TaMoN (P4/nmm): calculated and measured properties

Lattice constant c. Measurements give 7.8 Å (Z phase, filled θ-CuTi type). Calculations give 7.828 Å with DFT (r2SCAN), 7.752 Å with DFT (PBEsol) and 7.839 Å with DFT (PBE).

Lattice constant a. Measurements give 3.081 Å (Z phase, filled θ-CuTi type). Calculations give 3.068 Å with DFT (PBEsol), 3.094 Å with DFT (PBE) and 3.077 Å with DFT (r2SCAN).

Volume. Experiment gives 12.34 Å³/atom (diffraction). Calculations give 12.49 Å³/atom with DFT (PBE), 12.56 Å³/atom with SevenNet-0 (machine-learned potential), 12.25 Å³/atom with r²SCAN+rVV10, 12.47 Å³/atom with r²SCAN-L, 12.33 Å³/atom with optB86b-vdW, 12.53 Å³/atom with optB88-vdW, 12.25 Å³/atom with WC, 12.55 Å³/atom with SevenNet-l3i5 (machine-learned potential), 12.18 Å³/atom with hybrid DFT (HSE06), 12.33 Å³/atom with DFT (r2SCAN), 12.25 Å³/atom with MACE-MPA-0 (machine-learned potential), 12.56 Å³/atom with BEEF-vdW, 11.92 Å³/atom with DFT (LDA) and 12.16 Å³/atom with DFT (PBEsol).